At the SevenNet-l3i5 (machine-learned potential) level, tetragonal Al2 Ba1 Mg3 Nb2 O12 (I4mm) shows a lowest optical phonon at the zone centre (negative if imaginary) of -184.7 cm⁻¹. According to MACE-MPA-0 (machine-learned potential), fluorite-type CoSi2 (+3% [110] uniaxial strain, lateral dimensions fixed) has a lowest optical phonon at the zone centre (negative if imaginary) of 282.0 cm⁻¹. According to PET-MAD-S 1.6 (machine-learned potential), zinc-blende ZnS (F-43m) (+2% uniaxial strain along [111], other dimensions held) has a lowest optical phonon at the zone centre (negative if imaginary) of 264.3 cm⁻¹. According to SevenNet-l3i5 (machine-learned potential), monoclinic Bi1 Ca2 O6 Ta1 (P2_1/c) has a lowest optical phonon at the zone centre (negative if imaginary) of -71.66 cm⁻¹. At the SevenNet-0 (machine-learned potential) level, Ca2ZnF6 (Immm) shows a lowest optical phonon at the zone centre (negative if imaginary) of -47.20 cm⁻¹. According to GFN1-xTB (tight binding), rhombohedral ordered Sn0.1Si0.4Ge0.5 (R3m) has a lowest optical phonon at the zone centre (negative if imaginary) of 32.37 cm⁻¹. According to PBE, trigonal Cs2 I9 Li1 Pb3 (P-3m1) has a lowest optical phonon at the zone centre (negative if imaginary) of -151.3 cm⁻¹. According to PET-OMat-S (machine-learned potential), rhombohedral O3 Sr1 Ti1 (R3m) has a lowest optical phonon at the zone centre (negative if imaginary) of 104.0 cm⁻¹. According to PBE, Zn5SSe3Te (Imm2) has a lowest optical phonon at the zone centre (negative if imaginary) of 46.47 cm⁻¹. According to PBEsol, Ti2MoIr (Fm-3m) (on the lattice of Ti2MoAl) has a lowest optical phonon at the zone centre (negative if imaginary) of 157.8 cm⁻¹. According to PET-OMat-S (machine-learned potential), tetragonal ordered Ga0.75Al0.25 (I4/mmm) (at 8 GPa) has a lowest optical phonon at the zone centre (negative if imaginary) of 95.24 cm⁻¹. At the PBE+D3(BJ) level, γ-GaSe ((0001) biaxial strain, ε_∥ = +2%, ε_⊥ = 0) shows a lowest optical phonon at the zone centre (negative if imaginary) of 54.84 cm⁻¹. According to PBE, orthorhombic Ta1 W2 (Fmmm) (biaxially strained by -0.75% in the (001) plane) has a lowest optical phonon at the zone centre (negative if imaginary) of 114.0 cm⁻¹. According to PBEsol, tetragonal C1 N1 Zr2 (P4/mmm) has a lowest optical phonon at the zone centre (negative if imaginary) of 215.4 cm⁻¹. At the PBE+D3(BJ) level, tetradymite-type Sb2SeTe2 (R-3m) (-1.6% biaxial strain in the (0001) plane) shows a lowest optical phonon at the zone centre (negative if imaginary) of 49.49 cm⁻¹. According to PBEsol, cubic Ni1 P1 Re1 (F-43m) (remark: doubtful: differences from other cells or methods may come from unequal k-meshes, smearings or other settings) has a lowest optical phonon at the zone centre (negative if imaginary) of 129.8 cm⁻¹. According to r2SCAN+D3(BJ), hexagonal Bi1 Cl1 Te1 (P6_3mc) (-0.75% strain applied along the [0001] axis) has a lowest optical phonon at the zone centre (negative if imaginary) of 19.77 cm⁻¹. When unstrained BaTiO3 (P4mm) is measured, the electronic permittivity is 5.4. When unstrained BaTiO3 (phase not stated) is measured, the refractive index is 2.4 (single crystal, at 589 nm, described as isotropic). When unstrained BaTiO3 (tetragonal, P4mm) is measured, the size of the birefringence is 0.073 (single crystal, 293 K, average of four crystals, optically negative). At the PBEsol level, rhombohedral BaTiO3 (biaxially strained by +3% in the (0001) plane) shows a lowest optical phonon at the zone centre (negative if imaginary) of 137.5 cm⁻¹, a mean electronic relative permittivity of 5.606, a long-wavelength refractive index (mean over directions) of 2.368 and a birefringence (extraordinary less ordinary index) of -0.171. According to GFN1-xTB (tight binding), SiGe (I-4m2) has a lowest optical phonon at the zone centre (negative if imaginary) of 72.60 cm⁻¹. According to PET-OMAD-S (machine-learned potential), rhombohedral K3 S3 Sb1 (R3c) has a lowest optical phonon at the zone centre (negative if imaginary) of 57.32 cm⁻¹. According to PET-MAD-S 1.6+D3(BJ) (machine-learned potential), orthorhombic Bi1 N3 Sc2 (Immm) has a lowest optical phonon at the zone centre (negative if imaginary) of 98.84 cm⁻¹. When unstrained Mg1 O1 (NaCl type, Fm-3m) is measured, the electronic permittivity is 3. According to PBE, cubic Mg1 O1 (Pm-3n) (biaxially strained by -2% in the (001) plane) has a lowest optical phonon at the zone centre (negative if imaginary) of 178.9 cm⁻¹ and a mean electronic relative permittivity of 2.587. At the LDA level, an atomically thin sheet of Bi1 I6 Sb1 (isotropic in-plane strain of +1.6%) shows a lowest optical phonon at the zone centre (negative if imaginary) of 27.05 cm⁻¹. At the PET-OMat-S (machine-learned potential) level, trigonal Ag1 B2 Li1 Si2 (P-3m1) shows a lowest optical phonon at the zone centre (negative if imaginary) of -66.86 cm⁻¹. At the CHGNet 0.3.0 (machine-learned potential) level, AsNbO4 (Cmcm) shows a lowest optical phonon at the zone centre (negative if imaginary) of -172.9 cm⁻¹. At the PBE+D3(BJ) level, alpha-PtO2 (P-3m1) shows a lowest optical phonon at the zone centre (negative if imaginary) of 499.5 cm⁻¹ and a mean electronic relative permittivity of 8.566. According to PBE, orthorhombic Hf1 Mo1 Si4 Ti2 (Pmmm) has a lowest optical phonon at the zone centre (negative if imaginary) of -58.90 cm⁻¹. At the r2SCAN level, tetragonal ordered GeS0.5Se0.5 (P4/mmm) (remark: doubtful) shows a lowest optical phonon at the zone centre (negative if imaginary) of -152.9 cm⁻¹. At the PET-OMat-S (machine-learned potential) level, cubic ordered Al0.25In0.75As (P-43m) shows a lowest optical phonon at the zone centre (negative if imaginary) of 50.62 cm⁻¹. According to PBE, tetragonal Al2 Bi3 In1 (I-4m2) has a lowest optical phonon at the zone centre (negative if imaginary) of 30.57 cm⁻¹. In experiments on unstrained LiBr (Fm-3m), the electronic permittivity is 3.2 (table mostly at 300 K) and the refractive index is 1.752 (extrapolated to infinite wavelength). At the PBEsol level, wurtzite LiBr (-1.5% strain applied along the [1-100] axis) shows a lowest optical phonon at the zone centre (negative if imaginary) of 38.72 cm⁻¹, a mean electronic relative permittivity of 2.850 and a long-wavelength refractive index (mean over directions) of 1.688. When unstrained KTaO3 (Pm-3m) is measured, the electronic permittivity is 4.3 (single crystal, infrared reflectivity). When unstrained KTaO3 (cubic perovskite, Pm-3m) is measured, the refractive index is 2.24 (single crystal, paraelectric phase). According to LDA, cubic perovskite KTaO3 (biaxially strained by -3.6% in the (001) plane) has a lowest optical phonon at the zone centre (negative if imaginary) of -194.7 cm⁻¹, a mean electronic relative permittivity of 5.362, a long-wavelength refractive index (mean over directions) of 2.316 and a birefringence (extraordinary less ordinary index) of 0.022.